First-principles data

When neutral Vac_{Zr} in zirconium niobium telluride (ZrNbTe₄) in P3̄m1, no. 164 (24-atom cell) is calculated with optB88-vdW, the electronic DOS in a window of about ±0.4 eV centered on the Fermi energy is 0.678 states/eV per atom. We ran SevenNet-l3i5 (machine-learned potential) on the intermetallic BaAgSn (100) surface in P4/nmm, no. 129 (12.2 Å film) and found that its surface energy γ is 0.45 J/m². When intermetallic ZrIrGa₂ in Cmcm, no. 63 is calculated with PET-OMAD-S (machine-learned potential), the Hill shear modulus is 59.52 GPa, the Young's modulus E in the Hill approximation is 157.8 GPa, the νH is 0.326, the isotropic aggregate VP is 4.624 km s⁻¹, the polycrystalline transverse sound velocity is 2.349 km s⁻¹ and the elastic-constant Debye temperature TD is 309.3 K. We ran GAM on neutral Mgᵢ in magnesium scandium ruthenium carbide (MgSc₂RuC) in P4/mmm, no. 123 (30-atom cell) and found that its electronic DOS in a window of about ±0.4 eV centered on the Fermi energy is 0.499 states/eV per atom. When Ga_{Au} in intermetallic Rh₂AuIn in P4/mmm, no. 123 (25% Ga) is calculated with r²SCAN, the a-axis length is 4.408 angstrom, the length of lattice vector c is 3.263 angstrom, the average nearest-neighbor distance at the 8-coordinate dopant site is 2.610 angstrom and the relative change in volume per atom is -1.312 %. When an isolated sheet of WMoSSe₃ in Pmc2₁, no. 26 (1 layer) is calculated with HSE12+SOC (remark: doubtful), the CBM depth below vacuum is 3.72 eV. When a neutral Zr vacancy (site 2 of 2) in ScZr3Pd12 in P4/mmm (32-atom cell) is calculated with BEEF-vdW, the electronic DOS in a window of about ±0.4 eV centered on the Fermi energy is 0.509 states/eV per atom. When neutral Al_{Co} in intermetallic TaCoAl₂ in P4/mmm, no. 123 (32-atom cell, from the pure elements) is calculated with rev-vdW-DF2 (remark: doubtful: it includes the strain energy of another functional's geometry), the E_form is 2.03 eV. In the lab, Fe2O3 (hematite (alpha, corundum type), R-3c) shows an ionisation energy of 6.6 eV (film, photoelectron spectroscopy). We ran HSE06 on the Rh2O3(II)-type diiron trioxide (100) surface (3.4 Å film) and found that its ionization potential (IP) is 5.92 eV. We ran vdW-DF on the Pd₆BBi₂ (111) surface in Fm3̄m, no. 225 (19.3 Å film) (remark: doubtful: it includes the strain energy of another functional's geometry) and found that its surface energy γ is 0.67 J/m². When the intermetallic Ag₂Al (100) surface in C2/c, no. 15 (3.5 Å film) is calculated with BEEF-vdW, the calculated band-gap energy is 0.00 eV. We ran r²SCAN on the intermetallic Ti₂AgAl₃ (112̄0) surface in P3m1, no. 156 (4.4 Å film) and found that its vacuum work function is 3.96 eV. We ran SOGGA on rutile tungsten(IV) oxide and found that its electronic DOS in a window of about ±0.4 eV centered on the Fermi energy is 0.266 states/eV per atom. We ran PBEsol on cesium rubidium osmium oxide (CsRbOsO₄) in I4̄, no. 82 and found that its formation energy is -1.37 eV per atom. When lanthanum bismuth oxide (La₃BiO₃) in C2/m, no. 12 is calculated with AM05, the calculated largest Eg near the Fermi energy is 0.439 eV and the calculated gap between the highest occupied and lowest unoccupied levels is 0.439 eV. We ran r²SCAN on intermetallic Au₇CuSn₈ in P3̄m1, no. 164 and found that its electronic DOS in a window of about ±0.4 eV centered on the Fermi energy is 0.337 states/eV per atom. When neutral Te_{Y} in yttrium telluride (YTe₂) in P4/nmm, no. 129 (24-atom cell) is calculated with HSE03 (remark: doubtful: the cell's symmetry or starting geometry may have kept it from a lower structure), the electronic DOS in a window of about ±0.4 eV centered on the Fermi energy is 0.296 states/eV per atom. When Ag_{Zn} (site 5 of 5) in CdZn₅S₂Se₄ in P1, no. 1 (1 in 10) is calculated with HSE06 (remark: doubtful: it includes the strain energy of another functional's geometry), the substitution energy E_sub is 2.51 eV. When the (101) surface plane of YB₄ (yttrium tetraboride) in P4/mbm, no. 127 (6.9 Å film) is calculated with TM (remark: doubtful: it includes the strain energy of another functional's geometry), the surface energy γ is 2.60 J/m². When the intermetallic Mg₇Sn (100) surface in I4/mmm, no. 139 (4.5 Å film) is calculated with optB88-vdW, the vacuum work function is 3.20 eV. We ran PBEsol on Cu_{Co} in intermetallic IrCoZn in I4mm, no. 107 (1 in 9) and found that its a-axis length is 2.664 angstrom, its length of lattice vector c is 10.64 angstrom, its average nearest-neighbor distance at the 12-coordinate dopant site is 2.600 angstrom and its relative change in volume per atom is 0.254 %. When Nb_{Ni} in intermetallic Ti₂Ni in Fd3̄m, no. 227 (1 in 8) is calculated with OFR2, the electronic DOS in a window of about ±0.4 eV centered on the Fermi energy is 1.096 states/eV per atom. We ran PBEsol on the (110) surface of MnNiSn in F-43m (8.2 Å film) and found that its surface energy γ is 1.55 J/m². We ran optPBE-vdW on the intermetallic LaCoZn (101̄0) surface in P6̄2m, no. 189 (12.1 Å film) (remark: doubtful: it includes the strain energy of another functional's geometry) and found that its surface energy γ is 1.28 J/m². We ran PBEsol on a neutral Si interstitial in Zr2IrPt3Si4 in P-4m2 (40-atom cell) and found that its electronic DOS in a window of about ±0.4 eV centered on the Fermi energy is 0.302 states/eV per atom. We ran r²SCAN on neutral Vac_{Ti} (next to 3 Mo, 8 Nb and 3 Ti) in intermetallic Ti₅Nb₅Mo₂ in C2/m, no. 12 (36-atom cell) and found that its electronic DOS in a window of about ±0.4 eV centered on the Fermi energy is 1.301 states/eV per atom. When a neutral Se-on-Cr antisite (next to 3 S and 3 Se) in Cr2S3Se in P3m1 (24-atom cell) is calculated with LAK (remark: doubtful: the moment doesn't fit the electron count, so bands are partly filled on this k-mesh), the calculated gap between the highest occupied and lowest unoccupied levels is 0.000 eV. We ran PBEsol on Sc substituting for Yb in YbNiAl in P31m (1 in 9) (remark: doubtful) and found that its a-axis length is 6.626 angstrom and its length of lattice vector c is 4.009 angstrom. When Te_{Se} (site 1 of 2) in NbSe₂Br₂ in C2/m, no. 12 (1 in 20) is calculated with r2SCAN+D3(BJ), the a-axis length is 6.671 angstrom, the b lattice parameter is 11.72 angstrom, the length of lattice vector c is 7.158 angstrom, the average distance from the dopant site to its nearest neighbor is 2.457 angstrom and the relative change in volume per atom is 0.828 %. We ran r2SCAN+rVV10+SOC on NiCl₂ (nickelous chloride) in P6₃mc, no. 186 (remark: doubtful) and found that its effective mass of electrons is 1.44 mₑ. We ran TASK on an isolated sheet of TeO₃ (tellurium(VI) oxide) in C2/m, no. 12 (2 layers) and found that its CBM depth below vacuum is 5.83 eV. When copper silver aluminum oxide (CuAg₃Al₄O₈) in R3̄m, no. 166 is calculated with r2SCAN+D4, the static relative permittivity is 9.9.